DFT results

We ran revPBE on GeTa [F-43m] and found that its volume is 25.5 Å³ per atom.
Experiment gives unstrained Ag2C4N4S4Zn (C2/c) a volume of 19.50 Å³/atom (178 K, diffraction). We ran PET-OMat-S (machine-learned potential) on Ag₂C₄N₄S₄Zn [C2/c] (under uniaxial strain of +1.5% in the [100] direction) and found that its volume is 22.5 Å³ per atom.
When BiTe₄V [P2/m] (-2.4% isotropic strain within the (001) plane) is calculated with DFT-PBEsol, the volume is 27.7 Å³ per atom.
When C₄Mn₃Mo₂V [Amm2] is calculated with DFT-PBE, the volume is 9.3 Å³ per atom.
When MoS₆TaW [P3m1] (+1.5% isotropic strain within the (0001) plane) is calculated with rVV10, the volume is 19.3 Å³ per atom.
We ran DFT-PBEsol on GePt₄Si₃ [P2₁/m] and found that its volume is 15.2 Å³ per atom.
When HfNbSe₂Te₂ [P3m1] is calculated with PBE+D3(BJ), the volume is 24.8 Å³ per atom.
We ran DFT-PBEsol on Ge₃N₈Si₃ [Pm] and found that its volume is 11.6 Å³ per atom.
When C₅Ti₄V [R-3m] is calculated with DFT-PBE, the volume is 9.9 Å³ per atom.
When LaMoP₃ [Ama2] (at 1 gigapascals) is calculated with SevenNet-0 (machine-learned potential) (remark: doubtful: it relaxed to a cell whose proportions differ from the given one's by over 8%), the volume is 22.6 Å³ per atom.
When Au (Fm-3m) at ambient pressure is measured, the volume is 16.88 Å³/atom (293 K, diffraction). We ran EAM (force field) on Au [Fm-3m] (at 5 GPa) and found that its volume is 17.4 Å³ per atom.
We ran rev-vdW-DF2 on MoTe₈W₃ [P-6m2] (+1.5% isotropic strain within the (0001) plane) and found that its volume is 26.0 Å³ per atom.